Mo2H (No. 141) was studied in PET-MAD-S 1.6 (machine-learned potential), where its Hill shear modulus equals 64.90 GPa, its modulus of elasticity (Hill average) equals 176.2 GPa, its single-crystal elastic constant C11 equals 327.6 GPa, its single-crystal elastic constant C12 equals 146.2 GPa, its single-crystal elastic constant C13 equals 151.3 GPa and its single-crystal elastic constant C33 equals 299.7 GPa.

Sn2NbTe6 (No. 12) was studied in rev-vdW-DF2, where its E_form equals -0.2 eV/atom.

In the lab, unstrained SrO (Fm-3m) shows a band gap of 5.8 eV. Within sX-LDA, rock-salt SrO (Fm-3m) (+1.2% shear strain between [001] and [110]) is found to have a calculated VBM–CBM gap of 4.4 eV.

Within HISS, Y6Zn3AlGa2 (No. 71) (+1.2% uniaxial strain along [001]) is found to have a density of states N(E) averaged over approximately EF ± 0.4 eV of 0.455 states/eV per atom, a strain energy per atom of 1.318 meV per atom and a uniaxial stress (+ tensile, − compressive) of 1.463 GPa.

Within rev-vdW-DF2, niobium monosulfide (No. 187) (+1% biaxial strain in the (10-10) plane) is found to have a min. optical phonon freq. at Γ (imag. as negative) of 343.1 1/cm.

ditantalum silicide (No. 140) was studied in r²SCAN, where its density of states N(E) averaged over approximately EF ± 0.2 eV equals 0.499 states/eV per atom.

Within GGA-PBEsol, OsRuFe2P8 (No. 12) is found to have a min. optical phonon freq. at Γ (imag. as negative) of 124.3 1/cm.

Zn7Se4S2Te (No. 8) was studied in HSE06, where its average distance between Se and its 4 nearest neighbours equals 2.471 Å and its average distance between S and its 4 nearest neighbours equals 2.374 Å.

NaAuF6 (No. 166) (at 1.5 GPa) was studied in GGA-PBEsol, where its min. optical phonon freq. at Γ (imag. as negative) equals -62.18 1/cm.

Within HSE06, Cd2Zn3SSe4 (R3m) is found to have a calculated VBM–CBM gap of 1.9 eV.

Within DD-r2SCANH, MgCN2 (I-42d) is found to have a calculated VBM–CBM gap of 7.2 eV.

FeIr7 (No. 225) was studied in vdW-DF2 (remark: not the ground state), where its spin polarization ratio near the Fermi energy equals 17.41 % and its largest local spin magnetic moment μ_spin equals 2.918 Bohr magnetons.

Ti3GaC (No. 63) was studied in r²SCAN, where its volume per atom equals 14 Å³ per atom.

Pb3Sn2S4Se (No. 160) (-1.6% biaxial strain in the (0001) plane) was studied in GGA-PBEsol, where its min. optical phonon freq. at Γ (imag. as negative) equals 35.74 1/cm.

Within MS2, B3As2Sb (I-4m2) (+2% biaxial strain in the (001) plane) is found to have a volume per atom of 15 Å³ per atom.

FeRu3Pt4 (No. 139) was studied in r²SCAN (remark: not the ground state), where its magnetic moment per atom equals 0.8 Bohr magnetons per atom.

ScMn2Si2 (I4/mmm) was studied in HSE06 (remark: doubtful), where its E_form equals -0.4 eV/atom.

Within Stillinger-Weber (force field), CdHgZn2Te4 (No. 111) is found to have a volume per atom of 31 Å³ per atom.

Within SCAN+rVV10, TaMo7 (No. 123) (remark: doubtful) is found to have a density of states N(E) averaged over approximately EF ± 0.2 eV of 0.476 states/eV per atom.

HfZr3Zn4 (No. 229) was studied in GGA-PBEsol, where its incompressibility equals 121 GPa.

Experiment gives Ag2CO3 (P21/m) at ambient pressure a volume of 12.57 Å³/atom (diffraction). Within GGA-PBEsol, monoclinic silver carbonate (at 8 GPa) is found to have a volume per atom of 11 Å³ per atom.

Within rev-vdW-DF2, Zr2CuZn6 (No. 191) is found to have a calculated VBM–CBM gap of 0.0 eV.

Within optPBE-vdW, MnCo2AuN (No. 123) (remark: without LO-TO splitting) is found to have a top zone-centre optical mode of 559 1/cm.

Sc7AlN8 (P4/mmm) was studied in HSE06, where its density equals 4.287 g/cm³, its nearest-neighbor distance averaged over all atoms equals 2.169 Å, its cell parameter a equals 3.151 Å, its cell parameter along the c axis equals 17.70 Å and its ⟨dNN⟩ (Al site, 6-fold coordination) equals 2.169 Å.